According to PET-OMAD-S (machine-learned potential), ordered Pd₂Al₁.₅Ga₁.₅ (No. 7) has a formation energy of -0.67 eV/atom.

At the DFT (PBEsol) level, CrPt₃ (No. 139) shows a volume of 14.4 Å³/atom. Experimentally, CrPt3 (Pm-3m) has a volume of 14.52 Å³/atom (diffraction).